DFT results

a hydrogen-like model (on r2SCAN+rVV10's band mass) run on ordered In₀.₁₂₅Ga₀.₈₇₅Sb in No. 216, Inᵢ center (remark: a hydrogen-like estimate) finished: DD-RSH-CAM donor ionization energy = 0.00 eV, DD-RSH-CAM depth of the defect's deepest level from the nearer band edge = 0.00 eV
r2SCAN run on KAg₂In₃ (310) surface in No. 63 finished: γ_surf = 0.54 J m⁻²
r2SCAN+U+rVV10 run on LiNbO3-type MnTiO₃ finished: compression modulus = 180 GPa [observed: bulk modulus = 158 GPa (LiNbO3 structure (MnTiO3-II), single crystal, isothermal, K' assumed 4, diamond anvil cell XRD)]
a Pourbaix diagram (r2SCAN, with tabulated energies of ions and oxides) run on Y₂Mo₄O₁₅ in No. 14, pH: 7 finished: Gibbs free energy relative to the stable Pourbaix phases at 1.23 V and pH 7 = 0.03 eV atom⁻¹, fraction of atoms, not counting oxygen and hydrogen, that pass into solution or the gas phase at pH 7 and a potential of 1.23 V = 100 %, volume of O-bearing solid corrosion products normalized to the volume of material consumed (pH 7, 1.23 V) = 0.0
r2SCAN+rVV10 run on TbBi₂O₄Br (100) surface in No. 123 (remark: 4f levels left out) finished: ionization potential (semilocal DFT) = 5.30 eV, electron affinity (semilocal DFT) = 3.59 eV
r2SCAN run on YRh₆As₄ (20-21) surface in No. 187 finished: meta-GGA (r2SCAN) adsorption energy for *O = -0.62 eV, meta-GGA (r2SCAN) adsorption energy for *C = 2.04 eV, r2SCAN adsorption energy of C relative to that of O = 2.653 eV
r2SCAN run on Mn₃₁NbN₃₂ in No. 139 finished: crystal density = 6.25 g/cm³, cohesive energy per atom = 4.66 eV atom⁻¹, Fermi-level density of states = 0.303 per eV per atom
r2SCAN with the RPA's correction run on LaPd2Al3 in P6/mmm, neutral Pd vacancy finished: Pd vacancy formation energy with RPA correction = 2.23 eV
r2SCANh run on K₃In₂Te₄ in No. 58 finished: formation energy from the elements = -0.94 eV atom⁻¹
RPBE run on hexagonal Mn5Si3 in P63/mcm, (10-12) surface, slab: large finished: S adsorption energy (RPBE) = -1.66 eV
r2SCAN run on RbNdS₂ in No. 166 (remark: 4f levels left out) finished: calculated band gap = 2.60 eV
r2SCAN+rVV10 run on AgScTe₂ in No. 113 finished: crystal density = 6.42 g/cm³, signed distance to the hull of all other phases (positive above) = 18 meV/atom, cohesive energy per atom = 4.01 eV atom⁻¹
r2SCAN with spin-orbit coupling, by independent particles and with the shift to G0W0's gap, at long wavelengths run on ordered ZnSiSb₀.₅As₁.₅ in No. 5, gap: G0W0, wavelength: 589, thickness: 500 finished: static refractive index (independent-particle approximation with spin-orbit coupling) = 3.32, independent-particle birefringence in the long-wavelength limit including SOC = 0.085
r2SCAN run on DyPaO₄ in No. 123 finished: formation energy from the elements = -4.04 eV atom⁻¹
r2SCAN+rVV10 run on Na₃TlBr₆ in No. 14 finished: V/N = 28.2 Å³/atom
DD-RSH-CAM, as a correction to r2SCAN+rVV10 run on Ag₂CdSiSe₃S (001) surface in No. 8 finished: E_vac − E_VBM (DD-RSH-CAM) = 5.60 eV, E_vac − E_CBM (DD-RSH-CAM) = 3.61 eV
r2SCAN+D4 run on Sb3AsS6 in Pmc21 finished: compression modulus = 26 GPa
r2SCAN+rVV10 run on In2Te2S in Imm2 finished: compression modulus = 25 GPa
HSE06 run on Bi7TiSi8O28 in P1 finished: calculated band gap = 2.85 eV
r2SCAN, Reuss's bound at 300 K run on SrBi₂O₆ in No. 162 finished: bulk modulus in the Reuss approximation at T = 300 K from the r2SCAN meta-GGA = 70.7 GPa
r2SCAN+rVV10 run on Y₆GaSe₄S in No. 12 finished: calculated band gap = 0.00 eV
r2SCAN+rVV10 run on Zn2AsI in I-42d finished: crystal density = 5.15 g/cm³, signed distance to the hull of all other phases (positive above) = 4 meV/atom, cohesive energy per atom = 2.34 eV atom⁻¹
revTPSS run on Mo3Zn2N in P4132, interstitial F (remark: in a cell of 24 atoms) finished: binding energy (BE) of one additional F atom = -0.16 eV, volume change on inserting one F atom = 11.1 Å^3
r2SCAN+rVV10 run on Bi3AlS6 in P21/m finished: acceptor ionisation energy in the hydrogen-like model = 32.7 meV, orbit radius of an acceptor-bound hole in the hydrogenic model = 8.3 Å, ionisation energy of a hydrogen-like donor = 9.2 meV, orbit radius of a donor electron in the hydrogenic model = 28.5 Å, static relative permittivity ε_r screening a point charge = 28.2